First-principles data

[DFT (r2SCAN)] orthorhombic O6P2Pt (space group Pmna, orthorhombic): E_above_hull = 0.0 meV atom⁻¹, atomization energy per atom = 5.10 eV atom⁻¹, calculated density = 4.79 g/cm3, formation energy with SOC = -1.818 eV atom⁻¹
[DFT (r2SCAN)] monoclinic KO2RbTl2 (space group Cm, monoclinic), evaluated at temperature T = 300 K: cubic anharmonicity of the forces at classical thermal amplitudes as a percentage of the harmonic term = 27, percent 4-phonon contribution to τ⁻¹ of heat-carrying phonons = 7, percentage contribution of tunneling to thermal conductivity = 7
[DFT (r2SCAN)] trigonal strontium metaniobate (space group P-31m, trigonal): calculated band gap Eg = 4.2 eV; vs experiment: SrNb2O6 (P21/c): band gap 4.18 eV (powder, UV-vis diffuse reflectance absorption edge)
[r2SCAN+SOC] BaGaH5 (space group P21), holes: Seebeck coefficient α for a doping density of 1e+18/cm³ at 300 K = 496 μV K⁻¹, Seebeck coefficient α for a doping density of 1e+19/cm³ at 300 K = 301 μV K⁻¹, Seebeck coefficient α for a doping density of 1e+20/cm³ at 300 K = 127 μV K⁻¹, Seebeck coefficient α for a doping density of 1e+21/cm³ at 300 K = 46 μV K⁻¹
[DFT (r2SCAN)] orthorhombic H4MnN2O4S (space group Pccn, orthorhombic): rms displacement of Mn along the a axis at 298 K = 0.109 Å, root-mean-square displacement of manganese atoms along b at 298 K = 0.099 Å, root mean square atomic displacement (Mn, ∥ c, 298 K) = 0.111 Å, rms displacement of N along the a axis at 298 K = 0.120 Å, root-mean-square displacement of nitrogen atoms along b at 298 K = 0.114 Å, root mean square atomic displacement (N, ∥ c, 298 K) = 0.135 Å
[DFT (r2SCAN)] monoclinic ScOF (space group P21/c), at 600 K: frequency at 50% cumulative lattice thermal conductivity = 131 cm-1, frequency at 90% cumulative lattice thermal conductivity = 460 cm-1
[r2SCAN+rVV10 and r2SCAN] monoclinic Ba2CaSrTe4 (space group P2/m, monoclinic): valence-band Fröhlich constant = 1.64, h⁺ polaron binding energy = 34 meV, m_pol (holes) = 0.66 m₀, mean longitudinal optical phonon energy = 20 meV
[HSE06+SOC] KNaSe (space group Pnma), holes: Seebeck coefficient α for a doping density of 1e+18/cm³ at 300 K = 591 μV K⁻¹, Seebeck coefficient α for a doping density of 1e+19/cm³ at 300 K = 395 μV K⁻¹, Seebeck coefficient α for a doping density of 1e+20/cm³ at 300 K = 216 μV K⁻¹, Seebeck coefficient α for a doping density of 1e+21/cm³ at 300 K = 76 μV K⁻¹